Calculated properties

crystal  symmetry  functional  remark  cell volume per atom [A^3/atom]  experimental value
GaAlP2  I-42d  MACE-MPA-0 (machine-learned potential)  -  20.8  -
tetragonal BSi$_{2}$Sb  I$\bar{4}$2d  PBEsol  -  18.2  -
rhombohedral Au$_{2}$CuSn  R3m  vdW-DF-cx  -  19.0  -
monoclinic Al$_{2}$InB$_{2}$As$_{5}$  Cm  r2SCANh  -  19.7  -
cubic CaPb$_{3}$  Pm$\bar{3}$m  PBEsol  -  28.8  volume 29.25 Å³/atom (diffraction)
Ni3AuSn2  P-3m1  MS0  -  14.4  -
orthorhombic Ti$_{5}$Sn  Cmmm  PET-OMAD-S (machine-learned potential)  doubtful: it relaxed to a cell whose proportions differ from the given one's by over 8%  17.2  -
Cd5ZnSTe5  P3m1  r2SCAN  -  32.4  -